Simulation summary

In experiments on Ba3Ge2N2 (P21/m), the volume is 25.83 Å³/atom (diffraction). When Ba₃Ge₂N₂ (space group P2₁/m) is calculated with r²SCAN+rVV10, the volume is 25.6 Å³ per atom.
When In2Sb2Te5 (space group P-3m1) is calculated with r²SCAN+rVV10, the volume is 31.5 Å³ per atom.
We ran r²SCAN+U on Ba₅Y₈Mn₄O₂₁ (space group I4/m) and found that its volume is 14.6 Å³ per atom.
When Sc₄GeN₃ (space group P6₃/mmc) is calculated with r²SCAN, the volume is 13.3 Å³ per atom.
We ran r²SCAN on In2(CN2)3 (space group R-3c) and found that its volume is 14.1 Å³ per atom.
When In₄As₃P (space group Pmm2) is calculated with r²SCAN+rVV10, the volume is 27.4 Å³ per atom.
We ran r²SCANh on Rb2W(O2)4 (space group R-3c) and found that its volume is 16.4 Å³ per atom.
When Cu4Te5Se (space group Pmmn) is calculated with r²SCAN, the volume is 24.0 Å³ per atom.